Calculated properties

* CoTiO3 (space group R-3): B3LYP (remark: in its own antiferromagnetic order) net spin moment 0.00 μB per atom
* Heusler Cu₂MnIn: PBE+D3 net spin moment 0.92 μB per atom [observed: saturation moment per atom = 0.988 μB (Heusler, 0 K)]
* CdI2-type titanium dichloride (space group P-3m1): PBE (remark: in its own antiferromagnetic order) net spin moment 0.00 μB per atom
* monazite europium phosphate: HSE06 net spin moment 1.00 μB per atom
* CuAs2O4 (space group P42/mbc): vdW-DF3-opt2 net spin moment 0.14 μB per atom [observed: net moment = 0.15 μB/atom (at 1.85 K, by SQUID magnetometry, on randomly oriented crystals)]
* HfRh3 (space group Pm-3m): r2SCAN+D4 net spin moment 0.00 μB per atom
* rutile cobalt(II) fluoride: PBE+U (remark: in its own antiferromagnetic order) net spin moment 0.00 μB per atom
* UAs₂ (uranium diarsenide) (space group P4/nmm): revPBE+D3 (remark: in its own antiferromagnetic order) net spin moment 0.00 μB per atom
* PrNi₅ (space group P6/mmm): PBE (remark: 4f moments left out) net spin moment 0.25 μB per atom
* Fe2(SeO3)3 (space group P63/m): rev-vdW-DF2 (remark: in its own antiferromagnetic order) net spin moment 0.00 μB per atom
* CeVO₄ (cerium vanadate) (space group I4₁/amd): SCAN net spin moment 0.17 μB per atom
* γ-nickel orthosilicate: r2SCANh (remark: in its own antiferromagnetic order) net spin moment 0.00 μB per atom